First-principles data

r2SCAN gives Zr-substituted wurtzite AlN (cation-site fraction 6.25%) with compensating cation vacancies (cation-site fraction 2.08%) ((0001) film at -1% biaxial strain, one quasi-random Al44Zr3N48 cell) (remark: not checked against measurements) an a lattice parameter of 3.121 Å and a unit-cell dimension along the c axis of 4.999 Å. r2SCAN predicts that GaN in the NaCl (B1) structure containing 8.33% zinc and 8.33% zirconium on the metal sites (stress-free, one quasi-random Ga40Zn4Zr4N48 cell) (remark: not checked against measurements) has an a lattice parameter of 4.273 Å. r²SCAN+rVV10 gives Zn/Ti co-substituted wurtzite AlN with cation-site fractions of 16.7% Zn and 16.7% Ti ((0001) film at +1% biaxial strain, one quasi-random Al32Zn8Ti8N48 cell) (remark: not checked against measurements) an a lattice parameter of 3.195 Å and a unit-cell dimension along the c axis of 4.986 Å. r²SCAN+rVV10 gives wurtzite Al₀.₈₃Sc₀.₁₇N containing 12.5 at.% yttrium relative to total cations (stress-free, one quasi-random Al34Sc8Y6N48 cell) (remark: not checked against measurements) an a lattice parameter of 3.279 Å and a unit-cell dimension along the c axis of 5.045 Å. LDA predicts that Ca/Zr co-substituted wurtzite GaN with cation-site fractions of 8.33% Ca and 8.33% Zr (stress-free, one quasi-random Ga40Ca4Zr4N48 cell) (remark: not checked against measurements) has an a lattice parameter of 3.239 Å and a unit-cell dimension along the c axis of 5.185 Å. LDA predicts that anatase TiO₂ co-doped with 1 V on Ti and 1 N on O sites per 8 formula units (lowest arrangement found, stress-free, space group Cm, the ideal anatase cell's axes a ≤ b) (remark: not checked against measurements) has a unit cell parameter a of 3.722 Å, a unit cell parameter b of 3.786 Å, a length of lattice vector c of 9.350 Å, a V/f.u. of 32.94 Å^3 and a largest deviation of α, β or γ from 90° of 0.4 deg. r²SCAN+rVV10 gives polar orthorhombic (Pca21) ZrO2 with In on 3.12% of the cation sites and Nb on 3.12% of the cation sites (stress-free, one quasi-random Zr30InNbO64 cell) (remark: not checked against measurements) an a lattice parameter of 5.270 Å, a b-axis lattice parameter of 5.057 Å and a unit-cell dimension along the c axis of 5.082 Å. PBEsol predicts that HfO₂:Sc (Pca2₁, 6.25% cation-site substitution, 1.56% of O sites vacant for charge balance) ((111) film at +3% biaxial strain, one quasi-random Hf30Sc2O63 cell) (remark: not checked against measurements) has an a lattice parameter of 5.288 Å, a b-axis lattice parameter of 5.078 Å and a unit-cell dimension along the c axis of 5.102 Å. LDA gives AlN in the flat-layer P6_3/mmc-type hexagonal structure (planarity imposed), 8.33% of cation sites occupied by Gd (stress-free, one quasi-random Al44Gd4N48 cell) (remark: not checked against measurements) an a lattice parameter of 3.338 Å and a unit-cell dimension along the c axis of 4.221 Å. Experimentally, LaRhAs (I41md) has a = 4.187, c = 14.95 Å (diffraction). r2SCAN predicts that LaRhAs in I4₁md has a unit-cell parameter a of 4.203 Å and a length of lattice vector c of 14.967 Å. Experimentally, CaRh2P2 (I4/mmm) has a = 4.018, c = 9.655 Å (ThCr2Si2-type collapsed tetragonal, single crystal, X-ray diffraction). r2SCAN gives CaRh₂P₂ in I4/mmm a unit-cell parameter a of 4.009 Å and a length of lattice vector c of 9.687 Å. PBEsol gives zinc blende AlN doped with 33.3% Er on the cation sites (stress-free, one quasi-random Al32Er16N48 cell) (remark: not checked against measurements) an a lattice parameter of 4.637 Å.